Calculated properties

Q: What does DFT (r2SCAN) give for Pb4SrTe5 (R-3m) (-1.6% biaxial strain in the (0001) plane)?
A: The volume is 35.0 Å³ per atom.

Task: estimate the PET-OMAD-S (machine-learned potential) result for tetragonal lithium thallium chloride Li2TlCl5 (I4mm).
Answer: lowest optical phonon at the zone centre (negative if imaginary) -31.24 cm⁻¹

Task: estimate the DFT-LDA result for BaMo2O4 (Imma).
Answer: net magnetic moment 0.00 μB per atom

Task: estimate the SG4 result for tetragonal Hg4MgSe2Te3 (I-4m2) (remark: without LO-TO splitting).
Answer: highest zone-center phonon frequency 271 cm⁻¹

Task: estimate the EAM (force field) result for PtAg (Pmmn).
Answer: shear modulus (Hill average) 46.12 GPa, Young's modulus (Hill average) 126.0 GPa, Poisson's ratio (Hill average) 0.365, longitudinal speed of sound in a polycrystal 3.662 km/s, transverse speed of sound in a polycrystal 1.686 km/s and elastic Debye temperature 226.8 K

When AgCNS (C2/c) is measured, the band gap is 3.4 eV (powder, nanostructure, diffuse reflectance).
Task: estimate the N12-SX result for AgCNS (C2/c) (+3% uniaxial strain along [100]).
Answer: calculated band gap 3.45 eV

Q: What does DFT (PBEsol) give for orthorhombic Cr-Mn-Ni compound CrMn3Ni2 (Amm2) (+0.8% biaxial strain in the (001) plane)?
A: The reflectance at 589 nm is 72.38 %, the refractive index at 589 nm is 3.787, the extinction coefficient at 589 nm is 5.649, the refractive index at 193 nm is 0.901 and the extinction coefficient at 193 nm is 2.180.

Task: estimate the DFT (r2SCAN) result for Mn6ZnSn (Pm) (at 4 GPa) (remark: doubtful: the cell isn't fully relaxed).
Answer: volume 14.3 Å³ per atom